In experiments on Ni (Fm-3m), the C12 is 150 GPa (fcc, single crystal, 300 K), the C44 is 118.5 GPa (single crystal, magnetically saturated) and the ordered moment is 0.6 μB (fcc, for Ni, 0 K, neutron diffraction). Within DFT (PBEsol), fcc nickel is found to have a c12 of 184.0 GPa, a c44 of 147.5 GPa and a maximum spin magnetic moment on a single atom of 0.616 Bohr magnetons.

Within rev-vdW-DF2, Ge2As2Te5 (space group No. 164) is found to have an atomic volume of 27.6 Å³ per atom.

Within DFT (PBE), hexagonal Pd2Ge (space group No. 189) (+4.5% biaxial strain in the (10-10) plane, other dimensions held) is found to have a N(E) within ~0.2 eV of E_F of 0.267 states/eV per atom.

As measured, Si3N4 (P63/m) has a shear modulus of 122 GPa (ceramic, 298 K, hot-pressed with Y2O3 sintering aid), a Young's modulus of 310 GPa (ceramic, hot-pressed, >95% Si3N4), a C11 of 433 GPa (β, single crystal), a C12 of 195 GPa (β, single crystal) and a C13 of 127 GPa (β, single crystal). β-Si3N4 (space group P63/m) was studied in DFT (PBE), where its Hill-averaged shear modulus G_H equals 119.8 GPa, its Young's modulus (Voigt–Reuss–Hill average) equals 307.0 GPa, its c11 equals 401.1 GPa, its c12 equals 181.0 GPa and its c13 equals 105.2 GPa.

Experiment gives SiO2 (P42/mnm) a volume of 7.77 Å³/atom (300 K, diffraction). stishovite (SiO2) (space group P42/mnm) was studied in MACE-MPA-0 (machine-learned potential), where its atomic volume equals 8.1 Å³ per atom.

NbCr4C5 (space group R-3m) was studied in PET-OMat-S (machine-learned potential), where its atomic volume equals 9.1 Å³ per atom.

Within rVV10, GeGa2Sb2Se7 (space group P3m1) is found to have an atomic volume of 25.2 Å³ per atom.

Within DFT (PBEsol), Hf2ZrAl (space group No. 25) is found to have a N(E) within ~0.2 eV of E_F of 0.886 states/eV per atom and a ⟨v_F⟩ of 2.644 10⁵ m/s.

YNbO4 (yttrium niobate) (space group No. 4) (+2.25% uniaxial strain along [001], other dimensions held) was studied in DFT (PBEsol), where its mean nearest-neighbour distance equals 2.014 Å, its shortest Nb–neighbor distance in the first coordination shell equals 1.903 Å and its first-shell Nb bond distance (max.) equals 2.202 Å.

Within GLLB-SC, B2CS (space group No. 160) (+2.4% biaxial strain in the (11-20) plane) is found to have a calculated smallest direct gap of 3.550 eV.

Within PET-OMat-S (machine-learned potential), Sr3SiSe (space group No. 156) (remark: without LO-TO splitting) is found to have a highest-frequency Γ mode without LO–TO splitting of 255 cm^-1.

Within MACE-MPA-0 (machine-learned potential), CdHgBe2S4 (space group P3m1) is found to have a ΔH_f of -0.57 eV atom⁻¹.

In experiments on Rb2TeCl6 (Fm-3m), the volume is 29.77 Å³/atom (diffraction). vacancy-ordered double perovskite Rb2TeCl6 (space group Fm-3m) was studied in PET-MAD-S 1.6 (machine-learned potential), where its atomic volume equals 30.4 Å³ per atom.

HfTa2NbC4 (space group No. 10) was studied in r2SCAN meta-GGA, where its ΔH_f equals -0.86 eV atom⁻¹.

Al4PAs2Sb (space group Cm) (on the lattice of Ga4PAs2Sb) was studied in HSE06 hybrid DFT, where its calculated smallest direct gap equals 1.638 eV.

Within DFT-LDA, an ultrathin sheet of ordered W0.5Mo0.5O3 (+0.8% biaxial strain in its plane) is found to have a hole conductivity effective mass (directional harmonic mean) of 1.190 m_0.

Al3As2Sb (space group No. 156) (on the lattice of Ga3As2Sb) was studied in PET-OMAD-S (machine-learned potential), where its Hill-averaged shear modulus G_H equals 32.31 GPa, its Young's modulus (Voigt–Reuss–Hill average) equals 82.73 GPa, its c11 equals 109.4 GPa, its c12 equals 40.59 GPa, its c13 equals 35.39 GPa and its c33 equals 123.2 GPa.

Within MACE-MPA-0 (machine-learned potential), BiSbSe3 (space group No. 12) (remark: doubtful: it includes the strain energy of another functional's geometry) is found to have a ΔH_f of -0.26 eV atom⁻¹.

Measurements on C (Fd-3m) find a band gap of 5.47 eV (diamond II). cubic diamond (carbon) was studied in DFT (PBE), where its calculated band gap E_g equals 4.16 eV.

ordered W0.5Mo0.5Pt (space group No. 6) (+3% uniaxial strain along [001]) was studied in DFT (PBEsol), where its atomic volume equals 15.2 Å³ per atom.

Bi5FeTi3O15 (space group No. 8) was studied in PBE+U, where its net spin moment equals 0.21 μB per atom.

Within DFT (PBEsol), spinel zinc chromite (+1.2% biaxial strain in the (001) plane) (remark: not the ground state) is found to have a lowest q = 0 optical phonon frequency ν_opt (minus sign if imaginary) of 167.2 cm^-1.

ScAlO3 (scandium aluminate) (space group No. 161) (-3.6% uniaxial strain along [0001]) was studied in DFT (PBEsol), where its lowest q = 0 optical phonon frequency ν_opt (minus sign if imaginary) equals 235.2 cm^-1, its orientationally averaged electronic relative permittivity ε_r,∞ equals 4.318, its isotropically averaged refractive index n(λ → ∞) equals 2.078 and its double refraction (n_e − n_o) equals -0.086.

Ta3VSe10 (space group No. 8) was studied in PET-MAD-S 1.6 (machine-learned potential), where its lowest q = 0 optical phonon frequency ν_opt (minus sign if imaginary) equals -29.51 cm^-1.